Formula	Symmetry	System	Method	Remark	Result	observed
rhombohedral Cd2NF(11-20) surface	R-3m, #166	5.2 Å film	AM05	-	workfunction 4.26 eV	-
trigonal Sc2GaN3(10-10) surface	P-3m1, #164	8.1 Å film	GGA-PBEsol	-	calculated E_g 0.82 eV	-
KO3Br	R3m	-	SevenNet-0+D3(BJ) (machine-learned potential)	-	ΔE_f -0.82 eV/atom	formation enthalpy -361.5 kJ/mol (single crystal)
orthorhombic TiSiO4(100) surface	Cmmm, #65	9.4 Å film	GGA-PBE	-	surface energy 0.70 J/m²	-
tetragonal TiMoPd2Si4	P4/mmm, #123	H_{i}^{×} defect, 32-atom cell, from the pure elements	GGA-PBEsol	-	E_form 0.60 eV	-
SnSiC2	P-4m2	-	GGA-PBEsol	-	calculated E_g 1.05 eV	-
orthorhombic SnGe4Si	Imm2, #44	-	GGA-PBEsol	-	lattice constant a 4.088 Å; b-axis lattice constant 4.104 Å; lattice parameter c 17.33 Å; theoretical density 4.994 g cm⁻³; mean nearest-neighbour distance 2.480 Å; minimum pair distance r_min (H atoms omitted) 2.443 Å	-
tetragonal MnFeCo(100) surface	I4mm, #107	7.0 Å film	r²SCAN	-	electronic DOS in a window of about ±0.2 eV centered on the Fermi energy 0.735 states/eV per atom; spin polarization near the Fermi level -28.78 %; maximum local spin moment 3.914 μB	-
Au5Ag	C2/m	-	GGA-PBE	doubtful: it includes the strain energy of another functional's geometry	ΔE_f 0.00 eV/atom	-
orthorhombic PdNiSi2(010) surface	Pmn21, #31	10.7 Å film	r²SCAN	-	workfunction 4.79 eV	-
tetragonal HgZn4As3	P4/mmm, #123	Hg_{i}^{×} defect, 32-atom cell, from the pure elements	PET-MAD-S 1.6 (machine-learned potential)	-	E_form 1.74 eV	-
tetragonal RhNiAl2(110) surface	P4/mmm, #123	8.3 Å film	GGA-PBEsol	-	electronic DOS in a window of about ±0.2 eV centered on the Fermi energy 0.464 states/eV per atom	-
tetragonal RhCoAl2	P4/mmm, #123	Cu_{Rh} defect, 1 in 8	MACE-MPA-0 (machine-learned potential)	-	substitutional energy 1.73 eV	-
monoclinic Be4HfTi3Si4	P2/m, #10	V_{Si}^{×} defect (site 2 of 2), 24-atom cell	GGA-PBEsol	-	avg. 1NN radial relaxation around the defect (+ outward, − inward) -0.190 Å; maximum host-atom displacement Δr_max 0.210 Å	-
MoSi2-type FeAl2(100) surface	-	8.9 Å film	GGA-PBE	doubtful	surface energy 2.51 J/m²	-
In3AsSb2	P3m1	(11-20) surface, 9.0 Å film	GGA-PBE	-	electron affinity χ 3.90 eV	-
monoclinic InGaP2	Cm, #8	Hf_{In} defect (site 1 of 2), 11.1% Hf	PW91	doubtful: the moment doesn't fit the electron count, so bands are partly filled on this k-mesh	calculated widest band gap in the vicinity of the Fermi level 1.246 eV; calculated occupied-unoccupied gap 0.000 eV	undoped InGaP2 (alloy, F-43m): band gap 1.9 eV (295 K)
willemite-II Si3N4	-	C_{N} defect, 6.25% C	PBE0	doubtful	calculated widest band gap in the vicinity of the Fermi level 3.204 eV	undoped Si3N4 (amorphous): band gap 5.0 eV (stoichiometric)
RbZnBr3	P63/mmc	-	RPBE	-	V/N 33.4 Å³/atom	-
rhombohedral AlNbN2	R-3m, #166	V_{Nb}^{×} defect, 28-atom cell	LDA	-	electronic DOS in a window of about ±0.4 eV centered on the Fermi energy 0.248 states/eV per atom	-
monoclinic WCoMo2	C2/m, #12	-	LDA	-	calculated E_g 0.00 eV	-
wurtzite GaAs(10-10) surface	-	6.9 Å film	RPBE+D3	-	electron affinity χ 3.51 eV	GaAs (F-43m): electron affinity 4.07 eV (300 K)
monoclinic Li2SnGeN2O2	Pc, #7	-	GGA-PBEsol	-	V/N 12.0 Å³/atom	-
hexagonal MoNbS2Se2	P-6m2, #187	Cl_{Se} defect, 25% Cl	GFN1-xTB (tight binding)	-	electronic DOS in a window of about ±0.4 eV centered on the Fermi energy 0.759 states/eV per atom	-
HfTiN2	Pmmn	-	GGA-PBEsol	-	lattice constant a 3.095 Å; b-axis lattice constant 4.375 Å; lattice parameter c 6.163 Å	-
GeSi3	P3m1	(11-20) surface, 9.6 Å film, hydrogen-capped	PBE0@PBE	-	calculated direct gap E_g,dir 2.945 eV	-
rhombohedral CdZnSSe	R3m, #160	Al_{Zn} defect, 1 in 7	GGA-PBE	-	substitutional energy 0.39 eV	-
Mn3Sn	-	(0001)-cut slab, about 8 Å thick, with Ni for the outermost Mn	GGA-PBEsol	-	mean nearest-neighbour distance 2.517 Å; thickness between the outermost atoms 6.883 Å; nearest-neighbour distance from a substitution site to the rest of the slab 2.471 Å	-
GeTe	-	Sb_{Ge} defect in a sheet, 25% Sb	LDA	-	calculated widest band gap in the vicinity of the Fermi level 0.377 eV; calculated occupied-unoccupied gap 0.000 eV	-
tetragonal TaNiAl2(100) surface	I-4m2, #119	5.6 Å film	PET-OMat-S (machine-learned potential)	-	surface energy 1.85 J/m²	-
alpha-Ga2O3	R-3c	-	GGA-PBE	-	calculated E_g 2.76 eV	band gap 5.1 eV (α, corundum)
trigonal InGaAlAs3(11-20) surface	P3m1, #156	6.2 Å film	GGA-PBE	-	electron affinity χ 4.65 eV	-